Simulation summary

1. Bi2Ti2Po2S3 in P-6m2, wavelength: 633, thickness: 10: r2SCAN least plasma energy over polarisations 2.77 eV, reflectance at 633 nm 69 %, plasmonic quality −ε1/ε2 at 633 nm 0.81, lightness L* 80, redness a* 14, yellowness b* -6
2. hexagonal zirconium monophosphide: PBEsol, quasi-harmonic to first order mean linear thermal expansion at 300 K by PBEsol 7.0 10⁻⁶/K, mean linear thermal expansion from 300 to 1000 K by PBEsol 7.8 10⁻⁶/K, mean Grüneisen parameter at 300 K by PBEsol 1.50
3. Os₂SrGe₂ in I4/mmm: r2SCAN energy of formation -0.26 eV/atom
4. BaSiH2 in Pnma: r2SCAN density 3.74 g/cm³, energy above competing phases 58 meV/atom, cohesive energy 3.26 eV/atom
5. La3(B3O6)(BH4)2(BO3)(OH) in Pm: HSE06, of the electrons alone, at long wavelengths birefringence 0.066, refractive index 1.614
6. Pb₃I₂Cl₄ in P3̄m1: HSE06 computed band gap 3.33 eV
7. TaVH4 in I41/amd: r2SCAN energy of formation -0.20 eV/atom
8. zinc dinitrate in R3: r²SCAN+rVV10 volume 11.0 Å³/atom
9. SO3 in P21/c: r²SCAN+D4 net moment 0.00 μB/atom
10. Sr2CaMgSn2 in P42/nmc: r²SCAN+rVV10 hole mass in the heaviest direction 7.01 mₑ, holes' distance to the next band at their edge 0.00 eV, electrons' least distance to the next band, among the states near their edge 0.00 eV, holes' least distance to the next band, among the states near their edge 0.00 eV, mean mass of the heavier carrier 0.41 mₑ, contrast between the electrons' and the holes' directions 10.5
11. KLiBe2F6 in P21: r²SCAN+rVV10 volume 11.9 Å³/atom
12. ScWO3F3 in R3: r2SCAN volume 15.0 Å³/atom
13. AuCuAg₂I₄ in I4̄: r²SCAN+rVV10 density 6.38 g/cm³, energy above competing phases 85 meV/atom, cohesive energy 2.63 eV/atom
14. MgFrF₃ in Pm3̄m: r²SCAN, of the electrons alone, at long wavelengths refractive index 1.580, birefringence 0.000
15. SrRa₂Cl₆ in P6̄2m: r²SCAN+rVV10 static permittivity 8.7
16. NbP in I41md: r2SCAN mean absorption of a small sphere in water from 400 to 700 nm 10.5 μm² per μm³
17. Cu5SnSb3 in Imm2: LDA computed band gap 0.00 eV
18. ThTe2Br2 in P-1, gap: HSE06, wavelength: 589, thickness: 500: r2SCAN computed Kane energy of the transition across the least direct gap 0.25 eV
19. spinel magnesium scandium selenide: HSE06 computed band gap 2.03 eV; vs measured: band gap 2.3 eV (powder, optical absorption)
20. CaIBr in Pnma: r²SCAN+rVV10 density 3.64 g/cm³, cohesive energy 3.77 eV/atom
21. RbInO₄H₄ in C2: r2SCAN net moment 0.00 μB/atom
22. Mg2RhPd in Fm-3m: r2SCAN phonon-limited resistivity at 300 K along the best direction in r2SCAN 3.85 μΩ cm, ratio of the highest to the lowest resistivity by direction in r2SCAN 1, phonon-limited resistivity at 77 K by Ziman's formula in r2SCAN 0.62 μΩ cm, rise of the phonon-limited resistivity with temperature at 300 K in r2SCAN 0.36 % per K, Drude lifetime of the electrons at 300 K in r2SCAN 39.0 fs, plasma energy in r2SCAN 5.71 eV
23. BeHfF6 in P1: rev-vdW-DF2 volume 11.3 Å³/atom
24. W₂Ti in I4/mmm: r2SCAN volume 15.9 Å³/atom